Simulation summary

Ni5RuWNb in #25 was studied in LDA (remark: doubtful: it includes the strain energy of another functional's geometry), where its formation energy equals -0.13 eV/atom. Within MVS, V2NbTiN4 in #123 (+1% biaxial strain in the (110) plane) is found to have a density of states within about 0.2 eV of the Fermi level of 0.707 states/eV per atom. Within SOGGA, Cu5Au4Co in #156 is found to have a formation energy of 0.13 eV/atom. CSi5 in #155 was studied in GFN1-xTB (tight binding), where its bulk modulus equals 105 GPa. PbAl2ZrO6 in R32 was studied in r²SCAN, where its lattice constant a equals 5.296 Å, its lattice constant c equals 12.93 Å, its density equals 7.114 g/cm³ and its mean distance to the nearest neighbour equals 1.973 Å. Within r²SCAN, CuAgW2Nb4 in #166 is found to have a density of 11.28 g/cm³, a mean distance to the nearest neighbour of 2.749 Å, a lattice constant a of 4.557 Å, a lattice constant c of 22.37 Å and a mean distance from the Ag site to its 8 nearest neighbours of 2.822 Å. Within PET-MAD-S 1.6+D3(BJ) (machine-learned potential), CO2 in #136 is found to have a bulk modulus of 10 GPa. Experiment gives CO2 (Pa-3) a bulk modulus of 8 GPa (from measured speeds of sound). Within LDA (VWN), InSeBr in #11 (remark: doubtful: it includes the strain energy of another functional's geometry) is found to have an energy relative to the P63mc structure of 6.48 meV/atom. HfBi2SnO6 in #146 was studied in MACE-MPA-0 (machine-learned potential), where its elastic constant C11 equals 108.9 GPa, its elastic constant C12 equals 115.9 GPa, its elastic constant C13 equals 62.98 GPa, its elastic constant C33 equals 47.16 GPa and its elastic constant C44 equals 17.17 GPa. Within r²SCAN, MgLaPO in #166 is found to have a volume of 19.8 Å³/atom. AlFe4Co8Si3 in #221 (-1.5% biaxial strain in the (001) plane) was studied in PET-OMat-S (machine-learned potential), where its energy relative to the unstrained cell equals 2.700 meV/atom and its mean in-plane stress, positive in tension equals -2.409 GPa. Pb4CdS5 in #139 (on the lattice of CdPb4Se5) was studied in HSEsol, where its computed band gap equals 1.56 eV. RuGe in #191 (on the lattice of FeGe) was studied in BEEF-vdW, where its density of states within about 0.2 eV of the Fermi level equals 1.129 states/eV per atom, its spin polarisation near the Fermi level equals -12.09 % and its largest spin moment on one atom equals 0.351 μB. Ag2HgSiS2Se2 in Fmm2 was studied in HSE06, where its volume equals 24.3 Å³/atom. LuCr4C4 in I4/m was studied in PBEsol, where its density of states within about 0.2 eV of the Fermi level equals 0.793 states/eV per atom. C5H5NO3S in P21/c (at 1.5 GPa) was studied in HSE03 (remark: doubtful), where its hole mass (harmonic mean over directions) equals 7.064 m_e. Within PBEsol, Cu3Au in #139 is found to have a volume of 12.8 Å³/atom. Experiment gives Cu3Au (Pm-3m) a volume of 13.08 Å³/atom (diffraction). CoRh3Sb4S4 in R3 was studied in GW (G0W0@r²SCAN), where its computed smallest direct gap equals 1.779 eV. Within PET-OMat-S (machine-learned potential), CdAgCuSiSe2Te2 in #5 is found to have a shear modulus (Hill average) of 17.42 GPa, a Young's modulus (Hill average) of 46.53 GPa, a Poisson's ratio (Hill average) of 0.336, a longitudinal speed of sound in a polycrystal of 3.588 km/s, a transverse speed of sound in a polycrystal of 1.784 km/s and an elastic Debye temperature of 197.5 K. In5CN4 in #87 (+2.25% biaxial strain in the (110) plane) was studied in GFN1-xTB (tight binding), where its volume equals 14.9 Å³/atom. Within rVV10, C13H10N4Te5 in #5 (-1.5% biaxial strain in the (010) plane) is found to have a computed smallest direct gap of 1.143 eV. Within MACE-MPA-0 (machine-learned potential), CoIn2 in Fddd (-0.75% uniaxial strain along [001]) is found to have an energy relative to the unstrained cell of 0.456 meV/atom and a uniaxial stress, positive in tension of -1.061 GPa. LiIn2S3I in Cm was studied in rSCAN (remark: doubtful), where its hole mass (harmonic mean over directions) equals 0.967 m_e. Al2NiCo2 in #160 was studied in PET-OMat-S (machine-learned potential), where its lowest optical phonon at the zone centre (negative if imaginary) equals 175.9 cm⁻¹. Within LDA, B1 BaS (+1.6% biaxial strain in the (111) plane) is found to have a computed band gap of 1.82 eV. Measurements on unstrained BaS (Fm-3m) find a band gap of 3.88 eV. Within PBEsol, In6P3BiSb2 in #156 is found to have a volume of 30.3 Å³/atom. Within mBJ, Ag2SiS3 in #36 is found to have a hole mass (harmonic mean over directions) of 1.102 m_e. Within HSE06, HgGeSe in #31 (+1.2% biaxial strain in the (001) plane) is found to have a computed band gap of 0.00 eV. Within PBEsol, TlHF2 in #194 (remark: without LO-TO splitting) is found to have a highest zone-center phonon frequency of 2007 cm-1. R-phase FeBiO3 (+3.6% shear strain between [1-100] and [11-20]) was studied in HSE06, where its computed smallest direct gap equals 3.556 eV, its largest spin moment on one atom equals 4.062 μB, its energy relative to the unstrained cell equals 2.829 meV/atom and its shear stress equals 1.982 GPa. In experiments on unstrained FeBiO3 (R3c), the ordered moment is 3.8 μB (for Fe, approximate). Within vdW-DF-C09, PbCuS3 in #11 (remark: doubtful: the cell's symmetry or starting geometry may have kept it from a lower structure) is found to have a density of states within about 0.2 eV of the Fermi level of 0.519 states/eV per atom. Mg5SrTe6 in #12 was studied in PBEsol, where its mean electron effective mass equals 0.28 m_e.